At the r2SCAN0 level, the point defect S_O (site 6 of 6) in Lu₄Hf₃O₁₂ (P-1) (on 1 of 24 sublattice sites) shows a calculated widest DOS gap near the Fermi level E_F of 6.096 eV and a calculated gap between the highest occupied and lowest unoccupied levels of 6.096 eV.
According to r2SCAN0, the point defect S_Te (next to 4 Hg) in CdHgSeTe (P-4m2) (on 1 of 8 sublattice sites) has a calculated widest DOS gap near the Fermi level E_F of 1.355 eV and a calculated gap between the highest occupied and lowest unoccupied levels of 1.355 eV.
At the HISS level, a neutral Pd interstitial in Rb2PdF2Cl2 (Cmmm) (28-atom cell) (remark: doubtful: the run may have ended in a false, metastable or unconverged electronic or spin state) shows a calculated widest DOS gap near the Fermi level E_F of 0.894 eV, a calculated gap between the highest occupied and lowest unoccupied levels of 0.000 eV, a M_tot per cell of 2 Bohr magnetons and a largest single-site spin moment (m_max) of 0.754 Bohr magnetons.
According to HSE06, ZnO (R3m) has a calculated widest DOS gap near the Fermi level E_F of 2.449 eV and a calculated gap between the highest occupied and lowest unoccupied levels of 2.449 eV. In experiments on ZnO (P63mc), the band gap is 3.2 eV (300 K).
According to DD-PBE0, the point defect W_Al (4-fold site) in brownmillerite Ca₂Al₂O₅ (on 1 of 8 sublattice sites) has a calculated widest DOS gap near the Fermi level E_F of 3.327 eV, a calculated gap between the highest occupied and lowest unoccupied levels of 3.327 eV, a M_tot per cell of 1 Bohr magnetons and a largest single-site spin moment (m_max) of 0.436 Bohr magnetons.
According to optB88-vdW, LiTlSSe (I212121) has a calculated widest DOS gap near the Fermi level E_F of 0.978 eV and a calculated gap between the highest occupied and lowest unoccupied levels of 0.978 eV.
According to r2SCAN+rVV10, GaAl5P3As3 (Pm) has a calculated widest DOS gap near the Fermi level E_F of 1.646 eV and a calculated gap between the highest occupied and lowest unoccupied levels of 1.646 eV.
According to HSE06, the point defect Mn_Cr in Sc₂CrH₆ (Fm-3m) (on 1 of 4 sublattice sites) (remark: doubtful) has a calculated widest DOS gap near the Fermi level E_F of 1.268 eV, a M_tot per cell of 0.250 Bohr magnetons and a largest single-site spin moment (m_max) of 0.029 Bohr magnetons.
At the HSE06 level, the point defect Ga_Zn (next to 4 S) in Cd₄Zn₂S₅Te (P3m1) (on 1 of 6 sublattice sites) shows a calculated widest DOS gap near the Fermi level E_F of 0.466 eV and a calculated gap between the highest occupied and lowest unoccupied levels of 0.000 eV.
According to HSE06, the point defect Cd_Al (site 2 of 3) in ScIn₂Al₃N₆ (Cm) (on 1 of 9 sublattice sites) has a calculated widest DOS gap near the Fermi level E_F of 1.943 eV, a calculated gap between the highest occupied and lowest unoccupied levels of 0.000 eV, a M_tot per cell of 1 Bohr magnetons and a largest single-site spin moment (m_max) of 0.267 Bohr magnetons.
At the HSE06 level, BaCaHf₂O₆ (Imm2) shows a calculated widest DOS gap near the Fermi level E_F of 5.698 eV and a calculated gap between the highest occupied and lowest unoccupied levels of 5.698 eV.
According to r²SCAN, the point defect Ge_Ga in GaAl₃P₂As₂ (Cmm2) (on 1 of 4 sublattice sites) has a calculated widest DOS gap near the Fermi level E_F of 1.220 eV and a calculated gap between the highest occupied and lowest unoccupied levels of 0.000 eV.
At the HISS level, the point defect In_Al⁰ in ordered In₀.₇₅Al₀.₂₅As (P3m1) (supercell of 32 atoms) shows a calculated widest DOS gap near the Fermi level E_F of 1.155 eV and a calculated gap between the highest occupied and lowest unoccupied levels of 1.155 eV.
At the LDA level, the point defect Hᵢ⁰ in CuZrBr₆ (C2) (supercell of 32 atoms) (remark: doubtful: the moment doesn't fit the electron count, so bands are partly filled on this k-mesh) shows a calculated widest DOS gap near the Fermi level E_F of 1.817 eV and a calculated gap between the highest occupied and lowest unoccupied levels of 0.000 eV.
At the CAM-B3LYP level, a neutral Se-on-Ga antisite in Ga2Se3 (I41md) (40-atom cell) shows a calculated widest DOS gap near the Fermi level E_F of 3.929 eV, a calculated gap between the highest occupied and lowest unoccupied levels of 3.929 eV, a M_tot per cell of 1 Bohr magnetons and a largest single-site spin moment (m_max) of 0.394 Bohr magnetons. In the lab, undoped Ga2Se3 (β, Cc) shows a band gap of 1.98 eV (300 K, electrical).
According to HSE06, AlB₅N₆ (C2) has a calculated widest DOS gap near the Fermi level E_F of 5.032 eV and a calculated gap between the highest occupied and lowest unoccupied levels of 5.032 eV.
According to HISS, the point defect Cl_O in Sr₃CaIrO₆ (R-3c) (on 1 of 24 sublattice sites) has a calculated widest DOS gap near the Fermi level E_F of 2.298 eV, a calculated gap between the highest occupied and lowest unoccupied levels of 2.039 eV, a M_tot per cell of 3 Bohr magnetons and a largest single-site spin moment (m_max) of 0.629 Bohr magnetons.
At the PBEsol level, the point defect Te_Sb (8-fold site) in RaSrCdSb₂ (Cmc2₁) (on 1 of 12 sublattice sites) shows a calculated widest DOS gap near the Fermi level E_F of 0.311 eV and a calculated gap between the highest occupied and lowest unoccupied levels of 0.000 eV.
At the PBEsol level, HfGe₄SiN₈ (R3m) shows a calculated widest DOS gap near the Fermi level E_F of 1.442 eV and a calculated gap between the highest occupied and lowest unoccupied levels of 1.442 eV.
According to HSE06, FeNbO₄ (C2/m) (remark: not the ground state) has a calculated widest DOS gap near the Fermi level E_F of 2.863 eV, a calculated gap between the highest occupied and lowest unoccupied levels of 2.863 eV and a largest single-site spin moment (m_max) of 4.144 Bohr magnetons. As measured, FeNbO4 (phase not stated) has an optical gap of 2.05 eV (indirect, photoelectrolysis quantum efficiency).
At the HSE06+D3(BJ) level, MgGa₂Te₄ (R-3m) shows a calculated widest DOS gap near the Fermi level E_F of 0.668 eV and a calculated gap between the highest occupied and lowest unoccupied levels of 0.668 eV.
At the PBEsol level, the point defect Co_Si in eulytite (Bi₄Si₃O₁₂) (on 1 of 6 sublattice sites) shows a calculated widest DOS gap near the Fermi level E_F of 1.837 eV and a calculated gap between the highest occupied and lowest unoccupied levels of 0.610 eV. When undoped Bi4Si3O12 (I-43d) is measured, the optical gap is 4.35 eV (single crystal, transmission cut-off wavelength).
At the PBEsol+D3(BJ) level, the point defect K_Ba (10-fold site) in BaS₃ (P2₁2₁2) (on 1 of 8 sublattice sites) shows a calculated widest DOS gap near the Fermi level E_F of 0.883 eV and a calculated gap between the highest occupied and lowest unoccupied levels of 0.000 eV. In the lab, BaS3 (P-421m) shows a band gap of 2.51 eV (nanostructure, diffuse reflectance).
At the HSE06 level, a neutral N vacancy (4-fold site) in RbCaH6N3 (C2/c) (44-atom cell) shows a calculated widest DOS gap near the Fermi level E_F of 3.629 eV and a calculated gap between the highest occupied and lowest unoccupied levels of 0.000 eV.
According to LDA, the point defect Te_Sb (site 4 of 5) in Ga₃Al₃PSb₅ (Pmm2) (on 1 of 10 sublattice sites) has a calculated widest DOS gap near the Fermi level E_F of 0.362 eV and a calculated gap between the highest occupied and lowest unoccupied levels of 0.000 eV.
At the HSE06 level, NaMgSb (P4/nmm) shows a calculated widest DOS gap near the Fermi level E_F of 1.644 eV and a calculated gap between the highest occupied and lowest unoccupied levels of 1.644 eV.
At the LDA level, the point defect V_Se⁰ in Cd₂Zn₂S₃Se (P2) (supercell of 32 atoms) shows a calculated widest DOS gap near the Fermi level E_F of 1.617 eV and a calculated gap between the highest occupied and lowest unoccupied levels of 1.617 eV.
According to B1WC, a vanadium-on-hafnium substitution in HfO₂ (P4₂/nmc) (dopant: V, 12.5%) has a calculated widest DOS gap near the Fermi level E_F of 2.238 eV, a calculated gap between the highest occupied and lowest unoccupied levels of 2.238 eV, a M_tot per cell of 1 Bohr magnetons and a largest single-site spin moment (m_max) of 0.957 Bohr magnetons. As measured, undoped HfO2 (phase not stated) has a band gap of 5.6 eV.
According to HSE06, a neutral Rb vacancy in Rb2TeO4 (I4/mmm) (35-atom cell) has a calculated widest DOS gap near the Fermi level E_F of 2.563 eV, a calculated gap between the highest occupied and lowest unoccupied levels of 0.000 eV, a M_tot per cell of 1 Bohr magnetons and a largest single-site spin moment (m_max) of 0.102 Bohr magnetons.
According to r2SCAN+D3(BJ)-ATM, Cd₃Zn₄Te₇ (P1) has a calculated widest DOS gap near the Fermi level E_F of 1.470 eV and a calculated gap between the highest occupied and lowest unoccupied levels of 1.470 eV.
At the r²SCAN level, the point defect V_Si⁰ in Cr₂Si₂O₇ (C2/m) (supercell of 33 atoms) (remark: not the ground state) shows a calculated widest DOS gap near the Fermi level E_F of 0.514 eV and a calculated gap between the highest occupied and lowest unoccupied levels of 0.094 eV.
At the HSE06 level, the point defect V_Sn⁰ in Ba₂SnTe₃ (P-3m1) (supercell of 24 atoms) shows a calculated widest DOS gap near the Fermi level E_F of 1.525 eV, a calculated gap between the highest occupied and lowest unoccupied levels of 0.000 eV, a M_tot per cell of 2 Bohr magnetons and a largest single-site spin moment (m_max) of 0.140 Bohr magnetons.